DFT-PBE gives rock-salt LaS in Fm-3m a density ρ of 5.591 g/cm^3, an avg. NN distance r$_{NN}$ of 2.939 Å, an a-axis length of 5.878 Å and an average distance from the S site to its 6 nearest neighbors of 2.939 Å. As measured, LaS (Fm-3m) has a density of 5.61 g/cm³ (x-ray) and a = 5.852 Å (fcc). DFT-PBE gives Ba$_2$TiSnO$_6$ in P4mm, #99 (ε$_{biax}$ = -1% in the (001) plane) a volume of 13.9 Å³/atom. DFT-PBEsol gives alpha-Ge$_3$N$_4$ (+3.6% [0001] uniaxial strain) (remark: doubtful) a hole effective mass m$_h$* harmonically averaged over directions of 1.521 m₀. HSE06@PBE gives alpha-quartz GeO2 in P3221 a calculated smallest direct gap of 4.937 eV. When GeO2 (P3221) is measured, the band gap is 6.6 eV (hexagonal, quartz type). SevenNet-l3i5 (machine-learned potential) gives ordered MnS$_{0.5}$Se$_{0.5}$ in P$\bar{6}$m2, #187 (-1% [1$\bar{1}$00] uniaxial strain) (remark: doubtful: it relaxed to a cell whose proportions differ from the given one's by over 8%) a volume of 17.9 Å³/atom. DFT-PBEsol predicts that Sb4S2TeSeI4 in Pm has a calculated smallest direct gap of 1.045 eV. DFT-PBE gives MgLa2P2Te in P-6m2 an E$_{form}$ of -1.07 eV atom⁻¹. revPBE predicts that ordered Ge$_{0.5}$Sn$_{0.5}$C in R3m, #160 has an electronic density of states near the Fermi level (within about 0.2 eV) of 0.061 states/eV per atom. PET-OMat-S (machine-learned potential) predicts that Pb$_3$Hg$_3$S$_2$Se$_4$ in P4mm, #99 has a volume of 26.6 Å³/atom. DFT-PBE gives Sr$_2$ZrSnO$_6$ in C2/m, #12 (+1.5% (001) biaxial strain, out-of-plane dimension fixed) an energy relative to the unstrained structure of 5.917 meV atom⁻¹ and a mean in-plane normal stress in the tension-positive convention of 4.680 GPa. DFT-PBE gives ordered Sn$_{0.25}$Si$_{0.25}$Ge$_{0.5}$ in P3m1, #156 a volume of 25.9 Å³/atom. DFT-PBEsol predicts that SrNbO$_3$ in I4/mcm, #140 has a density ρ of 5.882 g/cm^3, an avg. NN distance r$_{NN}$ of 2.146 Å, an a-axis length of 5.653 Å, a c of 8.074 Å and a shortest interatomic distance involving Nb of 2.016 Å. DFT (LDA) predicts that Sc$_3$GaO$_6$ in R3, #146 (under 20 GPa) has a hole effective mass m$_h$* harmonically averaged over directions of 1.046 m₀. DFT-PBE predicts that LaCoCu in Pnma has an E$_{form}$ of -0.03 eV atom⁻¹. DFT-PBEsol gives NaVP2S7 in C2 (remark: doubtful: it includes the strain energy of another functional's geometry) an E$_{form}$ of -0.54 eV atom⁻¹. DFT-PBE predicts that a two-dimensional crystal of PbBi$_2$Se$_4$ (uniaxial strain ε$_{yy}$ = +2%, y in-plane and ⊥ shortest lattice vector) has an ionisation energy of 5.94 eV. rev-vdW-DF2 gives Ge$_2$SbBiS$_5$ in P3m1, #156 an E$_{form}$ of -0.38 eV atom⁻¹. DFT-PBE predicts that Zr5CoAl3 in P63/mcm has an a-axis length of 8.513 Å and a c of 5.617 Å. DFT-PBEsol predicts that cubic CsSnI$_3$ in Pm$\bar{3}$m, #221 has a volume of 45.8 Å³/atom. In the lab, CsSnI3 (Pnma) shows a volume of 43.59 Å³/atom (300 K, diffraction). PET-OMAD-S (machine-learned potential) gives wurtzite AlP in P63mc a lowest zone-centre optic mode frequency (negative when imaginary) of 95.34 1/cm. GLLB-SC predicts that delafossite-type CuTaN$_2$ (ε$_{biax}$ = +1.6% in the (10$\bar{1}$0) plane) has an electron band mass of 0.48 m₀. DFT-PBE predicts that NbP in P$\bar{6}$m2, #187 has a volume of 16.1 Å³/atom. PET-OMAD-S (machine-learned potential) gives Hf$_2$AgCd in P4mm, #99 (ε$_{biax}$ = -1.5% in the (001) plane) (remark: without LO-TO splitting) a top zone-centre optical mode of 157 1/cm. LAK predicts that Mn6OsPtN2 in P4/mmm (remark: doubtful) has a calculated band-gap energy of 0.00 eV. GLLB-SC predicts that Li$_2$HfWO$_6$ in R3, #146 has a hole effective mass m$_h$* harmonically averaged over directions of 3.254 m₀. DFT-PBEsol predicts that ZnBi in Pbca, #61 has a volume of 26.3 Å³/atom. Measurements on ZnBi (P63mc) find a volume of 33.44 Å³/atom (diffraction). DFT-PBE predicts that Ti4Si3Ge in P2/m (+1% biaxial strain in the (001) plane) has a distance from Ge to its farthest first-shell neighbor of 3.048 Å and an ε$_{zz}$ (z normal to the (001) plane) of -0.931 %. DFT-PBEsol predicts that BAl$_2$N$_3$ in Immm, #71 has a volume of 7.4 Å³/atom. DFT-PBEsol gives NiSi2 in Fm-3m (+1.5% uniaxial strain along [001]) an electronic density of states near the Fermi level (within about 0.2 eV) of 0.299 states/eV per atom, a mean Fermi speed of 6.625 10⁵ m/s, an energy relative to the unstrained structure of 0.573 meV atom⁻¹ and a uniaxial stress (+ tensile, − compressive) of 1.234 GPa. MACE-MPA-0 (machine-learned potential) predicts that Zr$_2$Ta$_5$C$_7$ in C2/m, #12 (+1.6% strain along the [001] axis, no transverse cell relaxation) has an energy relative to the unstrained structure of 5.986 meV atom⁻¹ and a uniaxial stress (+ tensile, − compressive) of 10.09 GPa. DFT (LDA) predicts that NbW$_3$Se$_8$ in P$\bar{6}$m2, #187 (remark: doubtful) has an electronic density of states near the Fermi level (within about 0.4 eV) of 0.225 states/eV per atom. LAK gives Mg$_2$AsCl in R3m, #160 (ε$_{biax}$ = +3% in the (0001) plane) an energy relative to the unstrained structure of 13.28 meV atom⁻¹ and a mean in-plane normal stress in the tension-positive convention of 2.560 GPa.